First-principles data

When orthorhombic PdS2 [Pbca] is calculated with PBE+D3(BJ), the enthalpy of formation is -0.37 eV per atom. Measurements on it find a formation enthalpy of -78 kJ/mol (give or take 0.044, at 298 K).
When AlMoN2 [P-3m1] is calculated with PET-OMat-S (machine-learned potential), the enthalpy of formation is -0.77 eV per atom.
We ran LDA on trigonal SnSi5Ge6 [P3m1] (remark: doubtful: it includes the strain energy of another functional's geometry) and found that its enthalpy of formation is 0.07 eV per atom.
We ran MACE-MPA-0 (machine-learned potential) on tetragonal TiIrCo2 [P4/mmm] and found that its enthalpy of formation is -0.42 eV per atom.
When orthorhombic TaVW2 [Pmmm] is calculated with optB88-vdW, the enthalpy of formation is -0.06 eV per atom.
When pyrochlore Lu2Zr2O7 [Fd-3m] is calculated with r2SCAN (remark: doubtful), the enthalpy of formation is -3.71 eV per atom.
When rhombohedral Cd3BeS3Se [R3m] is calculated with PBEsol, the enthalpy of formation is -0.67 eV per atom.
When cubic CaV2O6 [Fm-3m] is calculated with PBE, the enthalpy of formation is -2.39 eV per atom. Experiment gives CaV2O6 (C2/m) a formation enthalpy of -2329 kJ/mol (298 K, Kubaschewski's thermochemical tables).
When orthorhombic BaTiO3 is calculated with PBEsol, the enthalpy of formation is -3.23 eV per atom. As measured, BaTiO3 (P4mm) has a formation enthalpy of -1659.8 kJ/mol (298 K).
We ran LDA on orthorhombic MnVS4 [Cmmm] and found that its enthalpy of formation is -0.75 eV per atom.
When hexagonal KLiS [P63/mmc] is calculated with PET-OMAD-S+D3(BJ) (machine-learned potential), the enthalpy of formation is -1.34 eV per atom.
When hexagonal WSiC2 [P63mc] is calculated with PBEsol, the enthalpy of formation is 0.31 eV per atom.
When tetragonal MgFeTe2 [P-4m2] is calculated with r2SCAN (remark: not the ground state; doubtful: it includes the strain energy of another functional's geometry), the enthalpy of formation is -0.43 eV per atom.
When tetragonal NiCoSi2 [P4/mmm] is calculated with PBEsol, the enthalpy of formation is -0.47 eV per atom.
We ran WC on rhombohedral SnSi9 [R3m] and found that its enthalpy of formation is 0.07 eV per atom.
We ran SevenNet-l3i5 (machine-learned potential) on monoclinic BaCdN2C2S2Cl2 [Pm] and found that its enthalpy of formation is -0.67 eV per atom.
When cubic Gd2TiAlO6 [Fm-3m] is calculated with SevenNet-l3i5 (machine-learned potential), the enthalpy of formation is -3.11 eV per atom.
When ScInO3 [Cm] is calculated with PBEsol, the enthalpy of formation is -2.54 eV per atom.
When tetragonal InGaTe2 [P4/mmm] is calculated with PET-OMAD-S (machine-learned potential), the enthalpy of formation is -0.24 eV per atom.
We ran SevenNet-l3i5 (machine-learned potential) on Co3Ni2Ag [P-3m1] and found that its enthalpy of formation is 0.13 eV per atom.
When tetragonal AgGa2S4 [I4/mmm] is calculated with PET-OMat-S (machine-learned potential), the enthalpy of formation is 0.11 eV per atom.
When tetragonal HfTi3O8 [I4/mmm] is calculated with MACE-MPA-0 (machine-learned potential), the enthalpy of formation is -3.10 eV per atom.
We ran PBEsol on monoclinic InAlN2 [Cm] and found that its enthalpy of formation is -0.67 eV per atom.
When monoclinic In2GeSiO7 [Cm] is calculated with PBEsol, the enthalpy of formation is -2.01 eV per atom.